DFT results

Zr$_{5}$Al$_{2}$Ge$_{3}$ (R$\bar{3}$m) by r2SCAN+D3(BJ)-ATM -> mean atomic volume 21.2 Å3/atom
In5As3S3 (Pmm2), +3.6% biaxial strain in the (010) plane by GGA-PBEsol -> mean atomic volume 29.8 Å3/atom
YInS$_{2}$ (R$\bar{3}$m) by GGA-PBEsol -> mean atomic volume 24.5 Å3/atom
C$_{4}$H$_{5}$N$_{3}$O$_{2}$ (P1), at 6 gigapascals by r2SCAN+D3(BJ) -> mean atomic volume 7.6 Å3/atom; vs observed: C4H5N3O2 (P1) at ambient pressure: volume = 9.69 Å³/atom (105 K, diffraction)
TiMnO$_{4}$ (P2$_{1}$/c) by SevenNet-0 (machine-learned potential) -> mean atomic volume 10.2 Å3/atom
Co$_{2}$NbGe$_{2}$ (P4/mbm) by SevenNet-l3i5 (machine-learned potential) -> mean atomic volume 13.3 Å3/atom
TaW4Ru4 (I4/mmm) by HSE -> mean atomic volume 15.2 Å3/atom
zinc aluminate spinel by PET-OMat-S (machine-learned potential) -> mean atomic volume 9.8 Å3/atom; vs observed: volume = 9.44 Å³/atom (diffraction)
Mg$_{2}$LaBiO$_{6}$ (R3), R3 ordered phase, 50% dissimilar pairs by GGA-PBEsol -> mean atomic volume 12.8 Å3/atom
Zr$_{5}$Sb$_{4}$ (P6$_{3}$/mcm), -2% (11$\bar{2}$0) biaxial strain by PET-OMAD-S (machine-learned potential) -> mean atomic volume 21.0 Å3/atom
MoPt2Se5Te (Cm) by optPBE-vdW -> mean atomic volume 24.4 Å3/atom
LiAlO2 (I-42d), I-4 order by rigid-ion Morse (force field) -> mean atomic volume 9.8 Å3/atom; vs observed: LiAlO2 (P41212): volume = 10.52 Å³/atom (diffraction)
PtMoO$_{4}$ (P2$_{1}$2$_{1}$2) by r²SCAN -> mean atomic volume 11.1 Å3/atom
C$_{4}$H$_{10}$NO$_{5}$Re (Pca2$_{1}$), at 0.5 gigapascals by MACE-MPA-0+D3(BJ) (machine-learned potential) -> mean atomic volume 9.6 Å3/atom; vs observed: C4H10NO5Re (Pca21) at ambient pressure: volume = 9.40 Å³/atom (100 K, diffraction)
Sr$_{6}$In$_{2}$O (Fm$\bar{3}$m) by vdW-DF -> mean atomic volume 34.8 Å3/atom
InAl2C (P63/mmc), at 6 GPa by r2SCAN+rVV10 -> mean atomic volume 13.9 Å3/atom
C$_{4}$OS$_{5}$ (Pc), at 8 gigapascals by r2SCAN+D4 -> mean atomic volume 13.9 Å3/atom; vs observed: C4OS5 (Pc) at ambient pressure: volume = 18.66 Å³/atom (294 K, diffraction)
Y$_{3}$RuSn$_{3}$Ge$_{2}$ (P$\bar{6}$2m), -0.75% [1$\bar{1}$00] uniaxial strain by HSE -> mean atomic volume 22.3 Å3/atom
Mn$_{7}$InN$_{2}$ (P4/mmm) by GGA-PBEsol (remark: doubtful) -> mean atomic volume 10.7 Å3/atom
Sr$_{4}$Au$_{6}$AlGa (Fmm2) by GGA-PBEsol -> mean atomic volume 24.5 Å3/atom
Pb$_{5}$SnSe$_{6}$ (P$\bar{3}$m1), +2% [0001] uniaxial strain by SG4 -> mean atomic volume 27.9 Å3/atom
La$_{2}$FeRhO$_{6}$ (R$\bar{3}$) by SOGGA -> mean atomic volume 11.9 Å3/atom
Y3Cu3AlIn2 (Amm2), Amm2 order with 67% unlike pairs by GGA-PBEsol -> mean atomic volume 19.7 Å3/atom
moganite (silicon dioxide) by SevenNet-0 (machine-learned potential) -> mean atomic volume 13.9 Å3/atom; vs observed: volume = 12.67 Å³/atom (298 K, diffraction)